Calculated properties

| Formula | Space group | Case | Theory | Remark | Result | lab value |
|---|---|---|---|---|---|---|
| tetragonal intermetallic MgAu5Cu4 | P4/mmm | - | HSE06 | - | density of states within about 0.2 eV of the Fermi energy 0.251 states/eV per atom | - |
| monoclinic barium bismuthate | C2/m | Ti_Bi defect (site 2 of 2), 1 in every 6 substituted | r2SCAN | - | lattice parameter a 10.54 Å; unit cell dimension b 6.081 Å; c-axis lattice parameter 6.108 Å; average distance from the impurity site to the 6 nearest atoms 2.015 Å; atomic volume change ΔΩ/Ω_0 -3.468 % | - |
| trigonal intermetallic Ag3Cu2Al3 | P3m1 | neutral Al_Cu defect (next to 3 Al and 9 Cu), 32-atom cell, μ_i = μ_i(pure element) | PBEsol | - | defect formation enthalpy ΔH_f -0.30 eV | - |
| hexagonal intermetallic MgCu3Ga2 | P6_3/mmc | (10-10)-oriented surface, thickness t = 10.8 Å | r2SCAN+rVV10 | doubtful: it includes the strain energy of another functional's geometry | E_surf 1.55 J/m2 | - |
| ilmenite-type magnesium metagermanate | - | Au_Ge defect, 1 in every 14 substituted | DD-RSH-CAM | - | calculated HOMO-LUMO energy gap ΔE_HL 4.453 eV; M_tot per cell 1 Bohr magnetons; largest local spin magnetic moment μ_spin 0.407 Bohr magnetons | - |
| orthorhombic copper metasilicate | Pmma | - | rev-vdW-DF2 | not the ground state | V/N 11.6 A^3/atom | CuSiO3 (R-3): volume 15.50 Å³/atom (diffraction) |
| tetragonal intermetallic V3Mo2Pd | P4/mmm | (101)-oriented surface, thickness t = 8.7 Å | r2SCAN | - | calculated band gap E_g 0.00 eV | - |
| LaYAgCu | F-43m | (110) surface, 7.6 Å film | r2SCAN+SOC | - | E_surf 0.96 J/m2 | - |
| orthorhombic intermetallic TaTi2Fe | Ama2 | - | r2SCAN | - | average distance between Ti and its 14 nearest neighbours 2.887 Å | - |
| cubic intermetallic TiRhCoZn | F-43m | - | PBEsol | - | lattice parameter a 5.884 Å | - |
| RhBi2 | P-1 | (010) surface, 12.8 Å film | PBEsol | - | E_surf 0.83 J/m2 | - |
| hexagonal scandium nickel antimonide (ScNi2Sb) | P6_3/mmc | - | PBEsol | - | formation energy from the elements -0.63 eV per atom | - |
| IrCo4Pt | P-3m1 | (11-20) surface, 7.8 Å film | HSE06 | - | total magnetic moment per atom 1.49 μB per atom | - |
| Ba2PoMnO6 | Fm-3m | neutral Mn interstitial, 40-atom cell | TPSS | not the ground state; doubtful | M_tot per cell 13 Bohr magnetons; largest local spin magnetic moment μ_spin 3.473 Bohr magnetons | - |
| cubic chromium carbide (Cr23C6) | Fm-3m | Ga_Cr defect (4-fold site), 1 in every 23 substituted | rev-vdW-DF2 | - | density of states within about 0.4 eV of the Fermi energy 0.923 states/eV per atom | - |
| rhombohedral antimony phosphide | R3m | neutral V_P defect, 32-atom supercell, Sb-rich conditions | PET-MAD-S 1.6+D3(BJ) (machine-learned potential) | - | defect formation enthalpy ΔH_f 0.99 eV | - |